Computed values

PBEsol+U gives hexagonal ordered Cd0.5Zn0.5S0.5Se0.5 (P63mc, No. 186) a calculated smallest direct gap of 1.141 eV. As measured, Cd0.5Zn0.5S0.5Se0.5 (wurtzite, P63mc) has a band gap of 2.43 eV (film, 300 K, optical transmission). MACE-MPA-0+D3(BJ) (machine-learned potential) gives trigonal SrNaSbCl6 (P312, No. 149) an elastic constant C44 of 9.03 GPa, a Poisson's ratio (Hill average) of 0.310, a longitudinal speed of sound in a polycrystal of 3.263 km/s, a transverse speed of sound in a polycrystal of 1.713 km/s and an elastic Debye temperature of 185.3 K. DFT (r2SCAN) gives orthorhombic ordered Zn0.5Hg0.5S0.75Te0.25 (Pmmm, No. 47) a density of states within about 0.2 eV of the Fermi level of 0.268 states/eV per atom. DFT (LDA) predicts that NbRu5Al4 (P4/mmm) (at 5 GPa) has a density of states within about 0.2 eV of the Fermi level of 0.618 states/eV per atom. r2SCAN+D3(BJ) predicts that BiSe2 (R-3m) has a volume of 27.4 Å³/atom. DFT-PBEsol gives La2Al3LuO9 (P3m1) a volume of 11.9 Å³/atom. HLE17 gives orthorhombic ordered Cd0.25Zn0.75S0.5Se0.5 (Cmm2, No. 35) a hole mass (harmonic mean over directions) of 0.469 m_e. B3LYP gives InAl4AsSb4 (Imm2) (on the lattice of GaAl4AsSb4) a calculated band gap of 2.10 eV. hybrid DFT (HSE06) gives trigonal lithium scandium arsenide Li3ScAs2 (P-3m1, No. 164) an elastic constant C33 of 123.7 GPa, an elastic constant C44 of 52.01 GPa, a Poisson's ratio (Hill average) of 0.178, a longitudinal speed of sound in a polycrystal of 5.881 km/s, a transverse speed of sound in a polycrystal of 3.681 km/s and an elastic Debye temperature of 480.5 K. DFT-PBEsol gives tetragonal barium lanthanum yttrium nitride Ba8LaYN10 (P4, No. 75) a calculated band gap of 0.00 eV. hybrid DFT (HSE06) gives orthorhombic YBO2Se (Cmc21, No. 36) an electron effective mass of 1.52 m_e. hybrid DFT (HSE06) gives rhombohedral cesium silver fluoride CsAgF6 (R-3, No. 148) (remark: doubtful) a hole mass (harmonic mean over directions) of 6.276 m_e. rev-vdW-DF2 gives monoclinic Pt2SnSSe5 (Cm, No. 8) a density of states within about 0.2 eV of the Fermi level of 0.084 states/eV per atom. hybrid DFT (HSE06) gives tetragonal AgCaTeF (P4/nmm, No. 129) (uniaxially strained by -0.5% along [001]) a calculated band gap of 2.17 eV. HSE06+D3 predicts that C6H8P2 (P21/c) has a calculated smallest direct gap of 2.050 eV and a hole mass (harmonic mean over directions) of 0.655 m_e. DFT (LDA) gives orthorhombic C8H6Br2N2 (Pca21, No. 29) (remark: doubtful) an electron effective mass of 1.58 m_e. DFT (r2SCAN) predicts that tetragonal barium indium bismuth oxide Ba2InBiO6 (P4/mmm, No. 123) (P4/mmm-type order, 33% pairs of dissimilar atoms) has an energy relative to the Fm-3m order of 29.76 meV/atom. rigid-ion Morse (force field) gives K2NiF4-type TiSr2O4 (+0.5% (001) biaxial strain) an energy relative to the unstrained cell of 0.409 meV/atom and a mean in-plane stress, positive in tension of 0.933 GPa. HISS gives Ta5Au (C2/m) a calculated band gap of 0.00 eV. EAM (force field) predicts that orthorhombic TiMo6 intermetallic (Fmmm, No. 69) has a shear modulus (Hill average) of 105.3 GPa, a Young's modulus (Hill average) of 274.1 GPa, a Poisson's ratio (Hill average) of 0.301, a longitudinal speed of sound in a polycrystal of 6.301 km/s, a transverse speed of sound in a polycrystal of 3.361 km/s and an elastic Debye temperature of 444.9 K. r2SCAN+D4 predicts that triclinic C7H7IN2S (P-1, No. 2) (at 2 GPa) has a hole mass (harmonic mean over directions) of 1.977 m_e. HISS gives monoclinic C22H14N2 (P21/c, No. 14) (at 1.5 GPa) a calculated band gap of 2.89 eV. DFT-PBEsol predicts that trigonal Al5InP2As4 (P3m1, No. 156) (-1.5% (0001) biaxial strain) has a calculated smallest direct gap of 1.086 eV. DFT (r2SCAN) gives orthorhombic strontium copper magnesium fluoride SrCuMg2F8 (Cmmm, No. 65) a magnetic moment of 0.08 μB/atom.